## rock-salt AgBr in Fm-3m
rev-vdW-DF2 results
total magnetic moment per atom: 0.00 Bohr magnetons per atom

## Pb8InRb5 in R-3m, No. 166
r²SCAN+rVV10 results
total magnetic moment per atom: 0.00 Bohr magnetons per atom

## PdRb2I3Cl in Amm2, No. 38
r²SCAN+rVV10 results
volume: 39.8 Å3/atom

## Fe3Y in R-3m, No. 166
r²SCAN results
ΔH_f: 0.01 eV atom⁻¹

## AgNaRb2Se2 in P-6m2, No. 187
r²SCAN+rVV10 results
ΔH_f: -1.00 eV atom⁻¹

## Fe3Zr2Si4 in Cmce, No. 64
r²SCAN results
site magnetic moment (max.): 1.97 μB
magnetic polarization J: 0.20 T
absolute value of the spin polarization at E_F: 12 %
E(lowest non-FM order) − E(FM): -5 meV per magnetic atom

## NdHg in Pm-3m
r²SCAN results
G: 18 GPa
Young's modulus (Y): 50 GPa

## InMgKSb2 in Pmc2_1, No. 26
HSE results
theoretical E_g: 0.60 eV

## tetragonal LaOCl
HSE results
total magnetic moment per atom: 0.00 Bohr magnetons per atom

## Cu3Au-type InPt3
r²SCAN results
ΔH_f: -0.43 eV atom⁻¹

## Au3Mn5Li in Amm2, No. 38
r²SCAN results
volume: 15.6 Å3/atom

## In2Zn3S6 in P3m1, No. 156
r²SCAN+rVV10 results
volume: 21.3 Å3/atom
measured: volume = 22.29 Å³/atom (diffraction)

## PbPtCa in Pnma, No. 62
r²SCAN results
volume: 23.6 Å3/atom

## CsCuBeS2 in Cmme
r²SCAN results
total magnetic moment per atom: 0.00 Bohr magnetons per atom

## O in Aea2
r²SCAN+D4 results
total magnetic moment per atom: 0.00 Bohr magnetons per atom

## PtCd2O4 in Pbam, No. 55
HSE results
total magnetic moment per atom: 0.00 Bohr magnetons per atom